Simulation summary

| compound | symmetry | case | functional | remark | result | expt. |
|---|---|---|---|---|---|---|
| pyrite-type osmium ditelluride | - | - | rev-vdW-DF2 | - | volume 22.4 Å³ per atom | volume 21.81 Å³/atom (diffraction) |
| niobium iron antimonide half-Heusler | - | - | r2SCAN+D4 | - | net moment 0.00 μB per atom | - |
| half-Heusler ZrNiSn | F-43m | - | rev-vdW-DF2 | - | lattice constant a 6.112 Å | a = 6.109 Å (neutron powder diffraction) |
| GdFeO3 | Pnma | - | r2SCAN0 | - | spin moment of Gd 6.90 μB; spin moment of Fe 4.06 μB | - |
| CuSe₃Br | Pmna, orthorhombic | - | r2SCAN+D3 | - | elastic constant C33 61.7 GPa; elastic constant C44 16.4 GPa; elastic constant C66 10.4 GPa | - |
| inverse Heusler Fe₂CoSi | F4̄3m, cubic | - | r2SCAN0 | in its own antiferromagnetic order | net moment 0.00 μB per atom | saturation moment per atom 1.248 μB (inverse Heusler Xa (Hg2CuTi type)) |
| K₂EuGeSe₅ | P2₁/c, monoclinic | on the r2SCAN+rVV10 structure | HSE06 hybrid DFT | - | calculated band gap 1.66 eV | band gap 1.84 eV (monoclinic) |
| zinc monoselenide (ZnSe) | - | - | OFR2 | - | TO phonon at Γ 209 cm⁻¹ | zone-centre TO phonon 205 cm⁻¹ (single crystal, 298 K, approximate, undoped, Raman spectroscopy) |
| hexagonal close-packed technetium | - | - | HSEsol | - | Debye temperature 475 K | Debye temperature 411 K (A3) |
| GdRh | Pm-3m | - | r2SCAN+rVV10 | - | energy of formation -0.78 eV per atom | formation enthalpy -140 kJ/mol (give or take 0.022, by direct synthesis calorimetry) |
| Y₅Pb₃ | P6₃/mcm, hexagonal | - | r2SCAN+rVV10 | - | cohesive energy 4.64 eV per atom | - |
| BaB6 | Pm-3m | - | BLYP | - | lattice constant a 4.304 Å | a = 4.28 Å (CaB6 type, X-ray diffraction) |
| copper indium ditelluride (CuInTe₂) | I4̄2d, tetragonal | - | revPBE+D3 | - | calculated band gap 0.21 eV | band gap 0.93 eV (polycrystal, 295 K, diffuse reflectance) |
| Mg2Pb | Fm-3m | - | revPBE | - | bulk modulus 33 GPa | bulk modulus 38.6 GPa |
| Na2MnGe2Se6 | I4/mcm | - | vdW-DF-cx | in its own antiferromagnetic order | net moment 0.00 μB per atom | - |
| Sc₅Si₃ | P6₃/mcm, hexagonal | - | r2SCAN+D4 | - | volume 19.4 Å³ per atom | - |
| Mn3O4 | I41/amd | - | r2SCAN+U | - | bulk modulus 142 GPa | bulk modulus 137.4 GPa |
| dimagnesium silicide (Mg₂Si) | Fm3̄m, cubic | - | PBE0 | - | bulk modulus 59 GPa | bulk modulus 55 GPa |
| L12 trinickel silicide | - | - | vdW-DF-cx | - | bulk modulus 230 GPa | - |
| BiCu₃S₃ | P2₁2₁2₁, orthorhombic | - | r2SCAN+rVV10 | - | volume 18.6 Å³ per atom | volume 19.26 Å³/atom (diffraction) |
| lithium triniobate (LiNb₃O₈) | P2₁/c, monoclinic | - | HSE06 hybrid DFT | - | lattice constant a 7.485 Å; lattice constant b 5.016 Å; lattice constant c 15.319 Å; cell angle β 107.23 degrees | a = 7.459, b = 5.034, c = 15.27 Å (crystal structure determination, on the paper's own axes) |
| AgPd(IO3)3 | P-1 | on the r2SCAN structure | LC-ωPBE | - | calculated least direct gap 8.95 eV | - |
| pyrite-type silicon diphosphide | - | - | RPBE | - | lattice constant a 5.774 Å | a = 5.681 Å (diffraction) |
| spinel sodium wolframate | - | - | r2SCAN+rVV10 | - | energy of formation -2.36 eV per atom | formation enthalpy -1543.9 kJ/mol |